Calculated properties

With DFT (LDA), we obtain for rhombohedral Li2MoO6Sn [#148] a lowest zone-center optical phonon frequency (negative if imaginary) of 159.7 cm^-1. With PBE+SOC, we obtain for cubic In (indium metal) [#221] an average DOS within approximately ±0.2 eV of the Fermi level of 0.532 states/eV per atom and an avg. Fermi velocity vF of 13.30 10⁵ m/s. Calculations on In2AlSbAs2 [I-4m2] with PBE0 yield a theoretical band gap of 1.00 eV. With DFT-PBE, we obtain for AlSb [P63/mmc] (remark: doubtful: it includes the strain energy of another functional's geometry) a formation energy per atom of 0.02 eV per atom. When AlSb (F-43m) is measured, the formation enthalpy is -50.4 kJ/mol (298 K). With DFT-PBEsol, we obtain for monoclinic NaOH [P21/m] (+1% biaxial strain in the (001) plane) an energy relative to the unstrained structure of 0.470 meV atom⁻¹ and an average in-plane stress (tensile positive) of 1.004 GPa. With GFN1-xTB (tight binding), we obtain for α-gallium sesquioxide (+1% biaxial strain parallel to (0001)) a lowest zone-center optical phonon frequency (negative if imaginary) of 74.51 cm^-1. With DFT-PBE, we obtain for rhombohedral CoMo4Ni [#166] (at a pressure of 1.5 GPa) (remark: doubtful) a max. atomic spin moment ms of 0.002 μB. With DFT-PBE, we obtain for hexagonal C2SiW [#186] (+3% biaxial strain parallel to (0001)) (remark: without LO-TO splitting) an ω_max(Γ) of 698 cm^-1. With HSE06@PBE, we obtain for tetragonal ordered In0.5Ga0.5N [#115] a theoretical direct band gap of 1.138 eV. Experiment gives In0.5Ga0.5N (alloy, wurtzite, P63mc) a band gap of 1.75 eV (film, 295 K, optical absorption). With DFT-r2SCAN, we obtain for stannite CZGeSe (at a pressure of 4 GPa) a volume of 20.7 A^3/atom. In the lab, Cu2ZnGeSe4 (I-42m) at ambient pressure shows a volume of 21.73 Å³/atom (diffraction). With DFT-PBEsol, we obtain for a 2D form of NbS2 (niobium(IV) sulfide) an E_vac − EF of 6.11 eV. With PET-OMat-S (machine-learned potential), we obtain for orthorhombic ordered Sn0.5Ge0.5O2 [#65] (+2.4% [010] uniaxial strain, lateral dimensions fixed) a lowest zone-center optical phonon frequency (negative if imaginary) of 69.47 cm^-1. Calculations on 3C-carborundum [#216] (+1% uniaxial deformation along [110]) with DFT-PBEsol yield an electron band mass of 0.29 m_0. Experimentally, unstrained SiC (zincblende, F-43m) has an electron mass of 0.31 m_e. Calculations on monoclinic As3SbSe3Te3 [#6] with PBE+D3(BJ) (remark: without LO-TO splitting) yield an ω_max(Γ) of 213 cm^-1. With PET-OMat-S+D3(BJ) (machine-learned potential), we obtain for chalcopyrite magnesium silicon nitride a ΔE (vs. Pna21 phase) of 28.30 meV atom⁻¹. With DFT-PBE, we obtain for NiTiO3 [R3c] (+2% biaxial strain in the (0001) plane, other dimensions held) a max. atomic spin moment ms of 1.457 μB, an energy relative to the unstrained structure of 9.426 meV atom⁻¹ and an average in-plane stress (tensile positive) of 7.483 GPa. Experimentally, unstrained NiTiO3 (R-3) has an ordered moment of 2.25 μB (for Ni). With DFT-PBEsol, we obtain for tetragonal AsHLi4 [#88] (-0.75% uniaxial deformation along [001]) an orientationally averaged effective hole mass (harmonic average) of 0.945 m_0, an energy relative to the unstrained structure of 0.155 meV atom⁻¹ and a uniaxial tensile stress (negative in compression) of -0.453 GPa. With rSCAN, we obtain for rock-salt lanthanum monoarsenide (-0.5% uniaxial deformation along [111]) an energy relative to the unstrained structure of 0.210 meV atom⁻¹ and a uniaxial tensile stress (negative in compression) of -0.422 GPa. Calculations on a sheet of TaWTe3S with DFT-HSE06 yield an E_vac − EF of 5.22 eV. Calculations on tetragonal ordered CdS0.5Se0.5 [#115] with HSE03 yield a theoretical band gap of 1.61 eV. With PBE+D3(BJ), we obtain for monoclinic ordered SnSe1.25S0.75 [#8] (Cm ordering, 58% unlike pairs) a volume of 24.4 A^3/atom. With mBJ, we obtain for scrutinyite-type tin(IV) oxide a theoretical direct band gap of 2.810 eV. When SnO2 (Pbcn) is measured, the band gap is 3.74 eV (film, optical transmission). Calculations on rhombohedral ordered Sc0.5Al0.5N [#166] (+3% uniaxial deformation along [11-20]) with DFT-PBEsol yield a lowest zone-center optical phonon frequency (negative if imaginary) of 196.5 cm^-1. With rSCAN, we obtain for tetragonal As2CaPd2 [#139] (-4.5% (001) biaxial strain, out-of-plane dimension fixed) an average DOS within approximately ±0.2 eV of the Fermi level of 0.365 states/eV per atom, an energy relative to the unstrained structure of 55.80 meV atom⁻¹ and an average in-plane stress (tensile positive) of -11.70 GPa. With WC, we obtain for cementite (triiron carbide) an average DOS within approximately ±0.4 eV of the Fermi level of 0.804 states/eV per atom, a spin polarisation of the electronic states near the Fermi level of -31.77 % and a max. atomic spin moment ms of 2.193 μB. Calculations on YMo6S8 [R-3] with PW91 (remark: doubtful: it includes the strain energy of another functional's geometry) yield a formation energy per atom of -0.94 eV per atom. With DFT-PBE, we obtain for orthorhombic PdPtSi2 [#26] (+2% biaxial strain parallel to (001)) an average DOS within approximately ±0.2 eV of the Fermi level of 0.257 states/eV per atom. Calculations on orthorhombic CoFeMn2 [#47] with DFT-PBE yield an average DOS within approximately ±0.2 eV of the Fermi level of 1.258 states/eV per atom, an avg. Fermi velocity vF of 2.254 10⁵ m/s, a spin polarisation of the electronic states near the Fermi level of 43.06 % and a max. atomic spin moment ms of 2.261 μB. With DFT-HSE06, we obtain for rhombohedral MgNiO2 [#166] a max. atomic spin moment ms of 1.693 μB. Calculations on hexagonal Co6Ge4HfSi2 [#187] with revTPSS yield an average DOS within approximately ±0.4 eV of the Fermi level of 0.608 states/eV per atom. With HSEsol, we obtain for trigonal ordered MgS0.5Te0.5 [#156] a theoretical band gap of 2.35 eV. Calculations on diamond-cubic germanium with HSEsol yield a theoretical direct band gap of 0.193 eV.